DFT results

| crystal | symmetry | case | functional | remark | result | expt. |
|---|---|---|---|---|---|---|
| ordered AlSe0.75S0.25 | P3m1 | Ge_Al (site 3 of 4), 1 out of 16 | r2SCAN+D3(BJ) | - | calculated widest gap near the Fermi level 1.059 eV; calculated gap between filled and empty levels 0.000 eV | - |
| BiSbSTe2 | - | neutral Sb-on-Te antisite (next to 2 Bi and 1 Sb) in a sheet, 20-atom cell, from the pure elements | PBEsol | doubtful | formation energy 1.33 eV | - |
| ZrCl3 | P63/mcm | Sn_Zr, 1 out of 6 | r2SCAN+D3(BJ) | - | substitution energy 2.68 eV | - |
| NbTiSi4 | F222 | neutral V_Ti, 36-site supercell, all Δμ = 0 relative to the elemental phases | MACE-MPA-0 (machine-learned potential) | - | formation energy 3.63 eV | - |
| CdNiPt2 | C2/m | - | PBE | - | calculated band gap 0.00 eV | - |
| ordered GeS0.5Se0.25Te0.25 | Pm | neutral V_Se, 32-atom simulation cell | HSE06 | - | calculated widest gap near the Fermi level 0.673 eV; calculated gap between filled and empty levels 0.673 eV | - |
| ordered In0.5Ga0.5S0.5Se0.5 | R3m | - | PBE+D3(BJ) | - | lowest optical phonon at the zone centre (negative if imaginary) 52.34 cm⁻¹ | - |
| L12 Pt3Y | Pm-3m | neutral V_Pt, 32-atom simulation cell | PBEsol | - | density of states within about 0.4 eV of the Fermi level 0.568 states/eV per atom | - |
| ordered W0.5Mo0.5O2 | P-6m2 | neutral V_O (next to 3 W), 24-atom simulation cell | PBE+D3(BJ) | - | mean outward shift of the defect site's first shell of neighbours -0.015 Å; largest shift of a host atom 0.018 Å | - |
| CuNiCo | C2/m | - | PBEsol | - | shortest distance between two atoms 2.353 Å | - |
| ordered Cd0.5Mg0.5O | R-3m | (10-10)-oriented surface, thickness t = 4.5 Å | HSE03 | - | calculated smallest direct gap 0.215 eV | - |
| ordered In0.5Al0.5N | Pmc21 | (0 1 0)-oriented surface, thickness t = 5.8 Å | PBE | - | electron affinity 4.02 eV | - |
| ordered H2Cd0.5Zn0.5O2 | P2/m | neutral V_O (3-fold site), 30-site supercell, all Δμ = 0 relative to the elemental phases | MACE-MPA-0+D3(BJ) (machine-learned potential) | - | formation energy 3.63 eV | - |
| In2SeS | Cm | sheet, 1 layer | LDA | - | calculated smallest direct gap 1.594 eV | - |
| Pt6Li6Zn2SnGe | Fmm2 | - | LDA | - | volume 13.9 Å³/atom | - |
| GeC3O8 | C2 | B_C (site 2 of 2), 1 out of 6 | MACE-MPA-0 (machine-learned potential) | - | substitution energy -3.48 eV | - |
| ordered Mg0.5Zn0.5O | Pmc21 | neutral V_Mg, 32-site supercell, all Δμ = 0 relative to the elemental phases | PET-OMat-S (machine-learned potential) | - | formation energy 8.03 eV | - |
| AlGaScYN4 | P2/m | - | LAK | - | hole mass (harmonic mean over directions) 0.358 m_e | - |
| ordered AgAl0.5Ga0.5Te2 | I-4 | - | PBE | - | hole mass (harmonic mean over directions) 0.160 m_e; shear modulus (Hill average) 16.75 GPa; Young's modulus (Hill average) 44.29 GPa; highest zone-centre vibration of the computed cell 285.8 cm⁻¹; energy of mixing from AgAlTe2 and AgGaTe2 in the I-42d structure 0.803 meV/atom | - |
| KIF4 | Fmmm | S_I, 1 out of 4 | PBEsol | - | net spin moment of the cell 1 μB; largest spin moment on one atom 0.404 μB | - |
| RhThSi3 | I4mm | (1 0 0)-oriented surface, thickness t = 6.4 Å | r2SCAN+SOC | doubtful: it includes the strain energy of another functional's geometry | surface energy 1.35 J/m2 | - |
| FeB-type HfSi | - | (1 0 0)-oriented surface, thickness t = 17.1 Å | PBEsol | - | surface energy 2.71 J/m2 | - |
| AlInB6N8 | Cm | - | PBEsol+D3(BJ) | doubtful | hole mass (harmonic mean over directions) 0.858 m_e | - |
| alpha-cristobalite SiO2 | P43212 | (001) surface, 5.3 Å film | HSE06@PBE | - | calculated smallest direct gap 5.322 eV | bulk SiO2 (P42/mnm): optical gap = 8.75 eV (single crystal, 290 K, optical absorption threshold) |
| SC16 AlAs | - | (0 0 1)-oriented surface, thickness t = 3.5 Å | HSE06@PBE | - | calculated smallest direct gap 2.900 eV | bulk AlAs (zinc blende, F-43m): smallest direct gap = 2.9 eV (photoresponse of surface barrier contact) |
| MnP-type PtGe | Pnma | (0 0 1)-oriented surface, thickness t = 9.1 Å | AM05 | - | work function 4.58 eV | - |
| InAl4Sb5 | Cm | S substituting for Sb (site 5 of 5), 1 in 15 | r2SCAN | - | lattice constant a 7.606 Å; lattice constant b 4.387 Å; lattice constant c 18.27 Å; mean distance from the doped site to its 4 nearest neighbours 2.589 Å; change in volume per atom -1.298 % | - |
| WVN2 | Imm2 | - | BLYP | - | density of states within about 0.4 eV of the Fermi level 0.511 states/eV per atom | - |
| In3Ru | P42/mnm | (0 0 1)-oriented surface, thickness t = 7.2 Å | PET-OMAD-S (machine-learned potential) | - | surface energy 1.41 J/m2 | - |
| AlInZnO4 | Imma | Ni_In, 1 out of 4 | r2SCAN | - | net spin moment of the cell 1 μB; largest spin moment on one atom 0.838 μB | - |
| NiCuBaAs2 | I-4m2 | - | PET-OMat-S (machine-learned potential) | - | volume 20.7 Å³/atom | - |
| NiPtGe2 | Pmn21 | (1 0 0)-oriented surface, thickness t = 5.4 Å | WC | - | work function 4.63 eV | - |